{"formula": "SeS", "sg": "P1, No. 1", "case": "at 3 gigapascals", "xc": "DFT-LDA", "calculated bandgap energy [eV]": 1.12}
{"formula": "pyrochlore Bi2Sn2O7", "sg": "Fd-3m, No. 227", "case": "ε_[110] = +1%, uniaxial", "xc": "HSE06 hybrid DFT", "calculated bandgap energy [eV]": 3.83, "expt.": "unstrained Bi2Sn2O7 (phase not stated): optical gap = 2.79 eV (powder, direct-transition Tauc plot, UV-vis diffuse reflectance)"}
{"formula": "BaCa2GaO4F", "sg": "I4/mcm, No. 140", "xc": "SevenNet-l3i5+D3(BJ) (machine-learned potential)", "min. optical phonon freq. at Γ (imag. as negative) [cm-1]": 89.04}
{"formula": "Ti2CoPd2Si4", "sg": "P-3m1, No. 164", "case": "ε_[11-20] = +0.8%, uniaxial", "xc": "DFT (PBEsol)", "mean density of states in a window of roughly ±0.2 eV centred on EF [states/eV per atom]": 0.596, "E_strain [meV atom⁻¹]": 0.341, "uniaxial stress σ (positive in tension) [GPa]": 1.131}
{"formula": "Fe2CoNi3", "sg": "P2/m", "xc": "DFT-LDA", "calculated bandgap energy [eV]": 0.00}
{"formula": "B8 BeTe", "case": "at 5 gigapascals", "xc": "DFT-LDA", "mean density of states in a window of roughly ±0.2 eV centred on EF [states/eV per atom]": 0.161, "⟨vF⟩ [10⁵ m/s]": 5.682}
{"formula": "MgCd2Zn3S6", "sg": "P3m1, No. 156", "case": "P3m1 ordered phase, 21% dissimilar pairs", "xc": "DFT (PBEsol)", "electron effective mass m* [m₀]": 0.16}
{"formula": "InS", "sg": "P63/mmc, No. 194", "case": "at 8 gigapascals", "xc": "HSE06+D3", "remark": "doubtful", "electron effective mass m* [m₀]": 0.44, "expt.": "InS (orthorhombic, Pnnm) at ambient pressure: electron mass = 0.4 m_e"}
{"formula": "Ti", "sg": "Fd-3m, No. 227", "xc": "revTPSS", "atomic volume [Å3/atom]": 17.7, "expt.": "Ti (P63/mmc): volume = 17.66 Å³/atom (diffraction)"}
{"formula": "Co6AgAl2", "sg": "Fmmm, No. 69", "xc": "PBEsol+DMFT", "long-time d-shell moment in the paramagnet (maximum over sites) [Bohr magnetons]": 0.763, "highest instantaneous on-site magnetic moment of the d electrons [Bohr magnetons]": 1.573, "quasiparticle mass enhancement": 2.110}
{"formula": "Cu2PbS2Te", "sg": "Imm2, No. 44", "xc": "DFT (PBEsol)", "mean density of states in a window of roughly ±0.2 eV centred on EF [states/eV per atom]": 0.733}
{"formula": "CuRuFeAl", "sg": "F-43m, No. 216", "xc": "MACE-MPA-0 (machine-learned potential)", "formation energy from the elements [eV per atom]": -0.08}
{"formula": "Pt3Ge", "sg": "P63/mmc, No. 194", "xc": "vdW-DF-cx", "mean density of states in a window of roughly ±0.2 eV centred on EF [states/eV per atom]": 0.724}
{"formula": "KAsHf2O6", "sg": "Amm2", "xc": "PET-OMat-S (machine-learned potential)", "atomic volume [Å3/atom]": 14.1}
{"formula": "COTe", "sg": "R3m, No. 160", "case": "+2% strain along [11-20], no Poisson relaxation", "xc": "r²SCAN+D3(BJ)", "calculated bandgap energy [eV]": 3.13}
{"formula": "ZnInPS", "sg": "R3m, No. 160", "xc": "N12", "c13 [GPa]": 39.78, "c33 [GPa]": 133.8, "c44 [GPa]": 29.45, "VRH Poisson's ratio": 0.292, "polycrystalline P-wave velocity [km s⁻¹]": 5.049, "transverse sound velocity vt of the polycrystalline aggregate [km s⁻¹]": 2.737}
{"formula": "SiSb4Te7", "sg": "P-3m1, No. 164", "xc": "r²SCAN+rVV10", "atomic volume [Å3/atom]": 31.5}
{"formula": "Ca2Ir2Al", "sg": "Immm, No. 71", "xc": "SCAN", "remark": "doubtful: it includes the strain energy of another functional's geometry", "formation energy from the elements [eV per atom]": -0.71}
{"formula": "PuOs2Si2", "sg": "I4/mmm, No. 139", "xc": "optB86b-vdW", "net magnetization [μ_B/atom]": 0.99}
{"formula": "ordered ZnSe0.5S0.25Te0.25", "sg": "I-42m, No. 121", "xc": "DFT (PBEsol)", "atomic volume [Å3/atom]": 22.9}
{"formula": "Sn3Zn2SeTe4", "sg": "R3m", "xc": "DFT (PBEsol)", "atomic volume [Å3/atom]": 26.5}
{"formula": "Y3Sc2GaN6", "sg": "Pmm2", "xc": "MACE-MPA-0 (machine-learned potential)", "atomic volume [Å3/atom]": 13.0}
{"formula": "BaSrZrS4", "sg": "P21/m, No. 11", "xc": "PET-MAD-S 1.6 (machine-learned potential)", "formation energy from the elements [eV per atom]": -2.16}
{"formula": "ludlockite PbFe4As10O22", "case": "+1% biaxial strain parallel to (001)", "xc": "HSE06 hybrid DFT", "remark": "not the ground state", "net magnetization [μ_B/atom]": 0.54}
{"formula": "Ti3Ir4", "sg": "I4/mmm, No. 139", "xc": "r2SCAN meta-GGA", "ρ [g cm⁻³]": 14.37, "average nearest-neighbor distance [angstrom]": 2.573, "unit-cell edge length a [angstrom]": 3.063, "c [angstrom]": 22.48, "mean distance between the Ir site and its first-shell neighbors [angstrom]": 2.850}
{"formula": "Cd4HgSe2Te3", "sg": "R3m", "case": "+3.6% uniaxial strain along [11-20]", "xc": "MACE-MPA-0 (machine-learned potential)", "atomic volume [Å3/atom]": 34.5}
{"formula": "MnNi2As", "sg": "P4/mmm, No. 123", "case": "-1.6% biaxial strain parallel to (001)", "xc": "PBEsol+DMFT", "long-time d-shell moment in the paramagnet (maximum over sites) [Bohr magnetons]": 2.742, "highest instantaneous on-site magnetic moment of the d electrons [Bohr magnetons]": 3.090}
{"formula": "NaCaInF6", "sg": "P3, No. 143", "xc": "MVS", "remark": "doubtful", "hole effective mass mh* harmonically averaged over directions [m₀]": 6.114}
{"formula": "Pb2SnSeTe2", "sg": "Immm, No. 71", "xc": "r2SCAN meta-GGA", "calculated lowest direct bandgap [eV]": 0.401}
{"formula": "Cu2MoI6", "sg": "R-3, No. 148", "xc": "SOGGA", "net magnetization [μ_B/atom]": 0.22}
{"formula": "Rh2GaAs", "sg": "Pmc21, No. 26", "xc": "r2SCAN meta-GGA", "ρ [g cm⁻³]": 9.511, "average nearest-neighbor distance [angstrom]": 2.452, "unit-cell edge length a [angstrom]": 3.413, "length of lattice vector b [angstrom]": 6.323, "c [angstrom]": 5.670, "average distance from the Ga site to its 6 nearest neighbors [angstrom]": 2.516}
{"formula": "B4N2PAs", "sg": "Pmm2, No. 25", "xc": "vdW-DF-cx", "formation energy from the elements [eV per atom]": -0.18}